| Crystal | Space group | Case | Functional | Calculated smallest valence-to-conduction band gap at the same k-point [eV] | experimental value |
|---|---|---|---|---|---|
| Ge2Si | C2/c | (001) surface, 9.7 Å film, hydrogen-capped | DFT-r2SCAN | 1.229 | - |
| ordered Ga0.5Al0.5N | P3m1, No. 156 | (11-20) surface plane, 9.4 Å film | DFT-HSE06 | 3.610 | - |
| 2H beta-GaSe | - | sheet, 4 layers | r2SCAN+D3(BJ) | 1.593 | bulk GaSe (P63/mmc): smallest direct gap 1.97 eV (powder, diffuse reflectance) |
| ordered Sr0.5Ca0.5H2 | Pmn2_1, No. 31 | (100) surface plane, 3.7 Å film | DFT-PBE | 3.401 | - |